First-principles data

GeNiPd(10-10) in P-62m, No. 189, 21.5 Å thin film; GGA-PBEsol; work function 4.73 eV
Ag6Nb2Ta in R-3m, No. 166; HSE; V/N 17.2 Å3/atom
Al6BP7 in R3m, No. 160, P_i×, 42-atom simulation cell; GGA-PBEsol (remark: doubtful); total spin moment m_s of the cell 0.125 μB; max. atomic spin moment m_s 0.031 μB
Ni2Si2TiW(010) in P2_1/m, No. 11, 5.4 Å thin film; HISS (remark: doubtful: it includes the strain energy of another functional's geometry); surface energy 2.95 J/m2
CdCu2HfS4 in Fmm2, No. 42; HSE; theoretical E_g 2.39 eV
Y2Rh3Au in R-3m; DFT-LDA; DOS near E_F (about ±0.4 eV) 0.806 states/eV per atom
Cu3SbTe4(100) in I-42m, No. 121, 15.1 Å thin film; GGA-PBEsol; work function 4.91 eV
ScAlN2 in P4mm, neutral Al vacancy (site 1 of 3), 48-atom cell, from the pure elements; HSE (remark: doubtful: it includes the strain energy of another functional's geometry); E_f 8.38 eV
Ge5Mo3Si3V in Pm, No. 6, Al_Ge (site 1 of 5), 1 of 10 replaced; HSE; DOS near E_F (about ±0.4 eV) 0.266 states/eV per atom
Cl2O4Sr, nanosheet; HSE03; IP 5.64 eV
YSiTe3 in P-31m, Sb substituting for Te, 1 in 18; HSE06+D3(BJ) (remark: doubtful); theoretical largest E_g near the Fermi energy 0.643 eV
LuAgTe2 in P-3m1, (10-10) surface, 11.1 Å film; HSE12s; theoretical E_g 1.47 eV
Sc2IrCo in P4/mmm, neutral H interstitial, 32-atom cell, from the pure elements; GGA-PBEsol; E_f -0.72 eV
GaPt2Zr2(100) in C2/c, No. 15, 13.3 Å thin film; GGA-PBEsol; DOS near E_F (about ±0.2 eV) 0.783 states/eV per atom
Ag2InMg8 in Imm2, No. 44, Sn_In, 1 of 4 replaced; r²SCAN; energy of substitution -0.05 eV
ScIn2GaO6 in Cm, neutral H interstitial, 30-atom cell, from the pure elements; HSE (remark: doubtful: it includes the strain energy of another functional's geometry); E_f 0.97 eV
GaIn4P5(100) in I-4m2, No. 119, 4.1 Å thin film; HSEsol; theoretical E_g 2.18 eV; vs measured: bulk Ga0.2In0.8P (alloy, F-43m): band gap = 1.54 eV (single crystal, 300 K, direct, absorption)
HfZr2Fe9 in R-3m; PET-OMat-S (machine-learned potential); V/N 13.7 Å3/atom
Cu2GeTe4Zn in I-42m, No. 121, Ta_Zn, 1 of 4 replaced; SCAN+rVV10; theoretical E_gap (HOMO-LUMO) 0.000 eV
Sc3BC3 in P4/mmm, (110) surface, 11.7 Å film; DFT-LDA; DOS near E_F (about ±0.2 eV) 0.278 states/eV per atom
HfMg2O4(100) in C2/m, No. 12, 21.1 Å thin film; HISS+SOC; theoretical E_g 6.41 eV
Ca3LaMg8 in R3m, No. 160; rVV10; DOS near E_F (about ±0.4 eV) 0.751 states/eV per atom
Ga2Pu in Fd-3m, No. 227; PET-OMat-S (machine-learned potential); enthalpy of formation -0.46 eV/atom; vs measured: Ga2Pu (P6/mmm): formation enthalpy = -189.9 kJ/mol (solution calorimetry)
Al2Cu2Pt3 in R3m, No. 160, Ag_Pt (next to 3 Al, 3 Cu and 6 Pt), 16.7% Ag-doped; GGA-PBEsol; DOS near E_F (about ±0.4 eV) 0.439 states/eV per atom